First-principles data

ordered BiSbSe$_{1.25}$S$_{0.25}$Te$_{1.5}$ (space group Pm) was studied in PET-OMAD-S+D3(BJ) (machine-learned potential), where its ΔE$_f$ equals -0.3 eV atom⁻¹.
Within SevenNet-0 (machine-learned potential), FePdPb4 (space group I422) is found to have a ΔE$_f$ of 0.1 eV atom⁻¹.
The neutral Ga vacancy (V$_{Ga}$) in Ga$_2$Sr (space group P6/mmm) (24-atom cell, Sr-rich) was studied in PBEsol, where its defect formation enthalpy ΔH$_f$ equals 0.8 eV.
Within LDA, PtSn$_2$S$_2$Se$_4$ (space group Cm) is found to have a calculated min. direct gap of 0.774 eV.
The (110) facet of cubic K$_3$Sb (space group Fm-3m) (17.4 Å film) was studied in LDA, where its VBM depth below vacuum equals 2.9 eV. When K3Sb (phase not stated) is measured, the ionisation energy is 2.6 eV (film, effective photoemission threshold of photocathode).
Within LDA, the (110) facet of sphalerite-type CdTe (14.0 Å film) is found to have an electron affinity (EA) of 4.1 eV. As measured, CdTe (F-43m) has an electron affinity of 4.28 eV.
Within PBE, the (11-20) facet of ordered KCd$_{0.5}$Zn$_{0.5}$Bi (space group P-6m2) (4.8 Å film) (remark: doubtful: it includes the strain energy of another functional's geometry) is found to have a surface energy σ of 0.3 J/m2.
TiWN$_2$ (space group P-3m1) was studied in PBE, where its average volume per atom equals 10 Å³ per atom.
Zn$_2$GaScIn$_2$O$_8$ (space group Pm) was studied in SevenNet-l3i5 (machine-learned potential), where its K$_0$ equals 146 GPa.
Al$_2$InYO$_6$ (space group R3) was studied in GW (G₀W₀@PBE), where its calculated bandgap energy equals 5.0 eV.
The (001) facet of ordered Zr$_{0.5}$Ti$_{0.5}$Si$_2$ (space group P2/c) (6.4 Å film) was studied in PBEsol, where its surface energy σ equals 2.2 J/m2.
The (11-20) surface of CsNiCl3 (space group P63/mmc) (7.1 Å film) was studied in vdW-DF2, where its largest single-site spin moment (m$_{max}$) equals 1.428 Bohr magnetons.